DFT results

Task: estimate the HSE06 result for ZnCdSi$_{2}$As$_{4}$ (I$\bar{4}$).
Answer: calculated energy gap 1.7 eV

Q: What does r2SCAN+D3(BJ)+SOC give for neutral antisite aluminum on the phosphorus sublattice in Ga$_{4}$AlN$_{4}$P (Imm2) (50-atom cell, μ$_{i}$ = μ$_{i}$(pure element)) (remark: doubtful: it includes the strain energy of another functional's geometry)?
A: The defect formation enthalpy ΔH$_{f}$ is 2.6 eV.

Q: What does HSE06 give for a neutral vacancy on the cobalt sublattice in Cr$_{2}$Co (I4/mmm) (27 atoms/cell)?
A: The mean density of states in a window of roughly ±0.4 eV centred on E$_{F}$ is 0.560 states/eV per atom.

Task: estimate the HSE06 result for chromium substituting for beryllium in B3 BeSe (substituted fraction x = 1/27).
Answer: total magnetic moment per cell 4 μB and maximum local spin moment 3.608 μB

Q: What does r2SCAN+rVV10 give for CrGaSe$_{3}$ (P2$_{1}$/m)?
A: The formation enthalpy is -0.7 eV per atom.

Task: estimate the r2SCAN+D4 result for a neutral vacancy on the fluorine sublattice in FrSrF$_{3}$ (Pm$\bar{3}$m) (35 atoms/cell).
Answer: calculated widest gap in the density of states around E$_{F}$ 5.434 eV and calculated ε(lowest unoccupied) − ε(highest occupied) 0.807 eV

Q: What does PBEsol give for tantalum substituting for titanium in CrTi$_{2}$Ge$_{2}$ (P4/mbm) (substituted fraction x = 1/12)?
A: The substitutional energy is 0.7 eV.

Task: estimate the r²SCAN result for a neutral vacancy on the hydrogen sublattice (2-fold site) in Rb$_{2}$CrH$_{5}$ (P4/mmm) (32 atoms/cell) (remark: not the ground state).
Answer: calculated widest gap in the density of states around E$_{F}$ 0.878 eV and calculated ε(lowest unoccupied) − ε(highest occupied) 0.878 eV

Task: estimate the HSE06 result for a neutral vacancy on the oxygen sublattice (site 3 of 3) in Sr$_{2}$AlBiO$_{6}$ (P2$_{1}$/c) (40 atoms/cell).
Answer: average displacement of first-nearest-neighbor atoms away from the defect site 0.020 Å and maximum host-atom displacement 0.289 Å

Q: What does rVV10 give for a 2D slab of TiSnSe$_{4}$ (C2/m) (4-layer)?
A: The average nearest-neighbor distance ⟨d$_{NN}$⟩ is 2.629 Å, the z$_{max}$ − z$_{min}$ of the atomic positions is 21.23 Å and the average spacing between neighboring layers is 6.008 Å.

Q: What does PBEsol give for Al$_{4}$TeS$_{5}$ (Imm2)?
A: The mean atomic volume is 24 Å3/atom.

Q: What does HSE06 give for a neutral vacancy on the tellurium sublattice in NpSbTe (P4/nmm) (24 atoms/cell)?
A: The total magnetic moment per cell is 32.53 μB and the maximum local spin moment is 3.825 μB.

Q: What does PBEsol give for a (10$\bar{1}$0) thin film of CoAuSn$_{4}$ (~8 Å slab cut parallel to {211} of the cubic parent structure, with In occupying the outermost Sn sites)?
A: The average nearest-neighbor distance ⟨d$_{NN}$⟩ is 2.607 Å, the z$_{max}$ − z$_{min}$ of the atomic positions is 6.854 Å and the distance from a substituent to the closest unsubstituted atom of the slab is 2.662 Å.

Task: estimate the r2SCAN+SOC result for a (010)-oriented surface of SrAg$_{2}$InGa (Imm2) (film 6.7 angstroms in thickness).
Answer: WF 3.8 eV

Q: What does PET-MAD-S 1.6 (machine-learned potential) give for a neutral vacancy on the silicon sublattice (site 3 of 4) in Ti$_{3}$PtSi$_{4}$ (Pm) (32-atom cell, μ$_{i}$ = μ$_{i}$(pure element))?
A: The defect formation enthalpy ΔH$_{f}$ is 1.0 eV.

Task: estimate the vdW-DF-cx result for Pt$_{2}$Al$_{3}$ (P$\bar{3}$m1) (remark: doubtful: it includes the strain energy of another functional's geometry).
Answer: formation enthalpy -0.9 eV per atom
Experiment gives it a formation enthalpy of -475 kJ/mol (quoted from the de Boer and Pretorius compilations).

Task: estimate the BEEF-vdW result for Ti$_{4}$Rh$_{8}$NiPd$_{3}$ (I4/mmm) (remark: doubtful: it includes the strain energy of another functional's geometry).
Answer: formation enthalpy -0.6 eV per atom

Q: What does r²SCAN give for Hg$_{3}$ZnSeTe$_{3}$ (Pmm2)?
A: The mean atomic volume is 32 Å3/atom.

Q: What does LDA give for rhenium substituting for bismuth in rhombohedral Bi$_{2}$Se$_{3}$ (R$\bar{3}$m) (substituted fraction x = 1/14) (remark: doubtful: the moment doesn't fit the electron count, so bands are partly filled on this k-mesh)?
A: The total magnetic moment per cell is 2.18 μB and the maximum local spin moment is 1.485 μB.

Q: What does r²SCAN give for a (100)-oriented surface of Y$_{2}$Se$_{2}$Te (Immm) (film 8.4 angstroms in thickness)?
A: The EA is 3.3 eV.

Q: What does PET-OMAD-S (machine-learned potential) give for a neutral Ca interstitial in CaYPt4In2 (P-6m2) (32-atom cell, from the pure elements)?
A: The defect formation enthalpy ΔH$_{f}$ is 0.4 eV.

Q: What does r2SCAN+SOC give for Zr$_{4}$SiC$_{2}$ (P2$_{1}$/m)?
A: The mean density of states in a window of roughly ±0.4 eV centred on E$_{F}$ is 0.455 states/eV per atom.

Q: What does PBEsol give for neutral antisite antimony on the palladium sublattice (site 3 of 3) in Ca$_{2}$Pd$_{3}$Sb$_{4}$ (I4/mmm) (36-atom cell, μ$_{i}$ = μ$_{i}$(pure element))?
A: The defect formation enthalpy ΔH$_{f}$ is 2.3 eV.

Q: What does HSE06 give for neutral antisite tin on the gold sublattice in Ni$_{5}$AuSn$_{2}$ (Ama2) (48 atoms/cell)?
A: The mean density of states in a window of roughly ±0.4 eV centred on E$_{F}$ is 0.395 states/eV per atom.